First-principles data

| formula | space group | case | functional | calculated band gap [eV] | experiment |
|---|---|---|---|---|---|
| K2Sn2Se5 | C2/c | +2% isotropic strain within the (010) plane | GGA-PBEsol | 0.86 | - |
| rock-salt BaTe | Fm-3m | - | PBE0@PBE | 2.97 | - |
| ordered Hg0.25Zn0.75S | Cm | - | HSE06@PBE | 2.30 | - |
| PbV2O6 | C2/m | +1.5% biaxial strain in the (001) plane | HSE | 3.34 | unstrained PbV2O6 (Pnma): band gap = 2.6 eV |